At the PBEsol level, SnAl2 (P-3m1) shows a cell volume per atom of 20.5 A^3/atom.
According to PBE, La2CrO6 (I-42m) has a cell volume per atom of 16.0 A^3/atom. In the lab, La2CrO6 (C2/c) shows a volume of 14.26 Å³/atom (diffraction).
According to PBEsol, ordered Ga0.5Al0.5As (Cm) has a cell volume per atom of 23.0 A^3/atom.
At the PET-OMat-S (machine-learned potential) level, Hf2CrN3 (I4/mmm) shows a cell volume per atom of 11.0 A^3/atom.
At the rev-vdW-DF2 level, PbZnSSe (P-6m2) shows a cell volume per atom of 29.6 A^3/atom.
At the PET-OMat-S+D3(BJ) (machine-learned potential) level, YScAlN3 (P3m1) (+1.6% uniaxial strain along [1-100]) shows a cell volume per atom of 11.3 A^3/atom.
At the PBE level, Au (Im-3m) shows a cell volume per atom of 18.0 A^3/atom. Experiment gives Au (Fm-3m) a volume of 16.88 Å³/atom (293 K, diffraction).
At the r²SCAN level, ordered Ga0.75Al0.25N (Cm) shows a cell volume per atom of 11.1 A^3/atom.
According to PBE+D3, GaP (uniaxially strained by +1% along [110]) has a cell volume per atom of 20.6 A^3/atom. In the lab, unstrained GaP (F-43m) shows a volume of 20.24 Å³/atom (diffraction).
According to PBEsol, AuCu3-type LaSn3 has a cell volume per atom of 27.0 A^3/atom. Experiment gives it a volume of 27.34 Å³/atom (diffraction).
According to rev-vdW-DF2, AsI3 (R-3) (uniaxially strained by -0.8% along [1-100]) has a cell volume per atom of 36.6 A^3/atom. Experimentally, unstrained AsI3 (R-3) has a volume of 40.19 Å³/atom (diffraction).
At the PET-MAD-S 1.6+D3(BJ) (machine-learned potential) level, ordered WS1.25Se0.75 (P3m1) ((0001) biaxial strain, ε = -1.5%) shows a cell volume per atom of 18.5 A^3/atom.
According to PBEsol, YbNiSb (F-43m) ((001) biaxial strain, ε = +1.2%) has a cell volume per atom of 20.9 A^3/atom. Measurements on unstrained YbNiSb (F-43m) find a volume of 20.23 Å³/atom (diffraction).
At the r²SCAN level, alpha-Sn shows a cell volume per atom of 35.4 A^3/atom. In experiments on it, the volume is 34.19 Å³/atom (diffraction).
At the AM05 level, rock-salt BaO (Fm-3m) shows a cell volume per atom of 21.2 A^3/atom.
According to PET-OMAD-S (machine-learned potential), In2AlBSb4 (Cm) has a cell volume per atom of 28.4 A^3/atom.
At the PW91 level, MgPbZn3S5 (R3m) shows a cell volume per atom of 23.7 A^3/atom.
At the PBE+U level, LuCr4Mn3O12 (Im-3) shows a cell volume per atom of 10.4 A^3/atom.
According to PET-OMat-S (machine-learned potential), LiNbO2 (P63/mmc) (at 3 GPa) has a cell volume per atom of 9.7 A^3/atom. When LiNbO2 (P63/mmc) at ambient pressure is measured, the volume is 9.66 Å³/atom (diffraction).
At the MACE-MPA-0 (machine-learned potential) level, ordered Ga0.5Al0.5BN2 (Cm) shows a cell volume per atom of 8.4 A^3/atom.
At the r²SCAN level, Pt2Zn3 (P6_3/mmc) shows a cell volume per atom of 17.0 A^3/atom.
According to PET-OMat-S (machine-learned potential), ordered In0.5Ga0.5P0.5Sb0.5 (P3m1) has a cell volume per atom of 28.2 A^3/atom.
According to PBE+D3(BJ), NbWS3Te (Pm) has a cell volume per atom of 19.5 A^3/atom.
At the PBE+D3(BJ) level, In2TeP (Imma) shows a cell volume per atom of 25.9 A^3/atom.
According to PBE, O3-NaTiS2 (R-3m) has a cell volume per atom of 18.4 A^3/atom. In experiments on it, the volume is 17.87 Å³/atom (diffraction).
According to PBE+D3(BJ), NbSSe (P-3m1) has a cell volume per atom of 19.9 A^3/atom.
According to PBEsol, NaSi (C2/c) has a cell volume per atom of 23.0 A^3/atom. In the lab, it shows a volume of 24.23 Å³/atom (293 K, diffraction).
According to PET-OMAD-S (machine-learned potential), ZnAl2Se4 (Ama2) has a cell volume per atom of 23.6 A^3/atom. Experiment gives ZnAl2Se4 (I-4) a volume of 23.58 Å³/atom (diffraction).
According to PBE, Ag6AlSb (Pmm2) has a cell volume per atom of 18.6 A^3/atom.
At the rigid-ion Morse (force field) level, CuAlO2 (I-42d) ((001) biaxial strain, ε = +2.4%) shows a cell volume per atom of 9.4 A^3/atom. Experiment gives unstrained CuAlO2 (R-3m) a volume of 10.04 Å³/atom (diffraction).
At the PBE level, Tl2AgTiF6 (Fm-3m) ((001) biaxial strain, ε = +0.5%) shows a cell volume per atom of 18.7 A^3/atom.
At the PBE+U level, Cr8AgO13 (R-3) shows a cell volume per atom of 11.2 A^3/atom.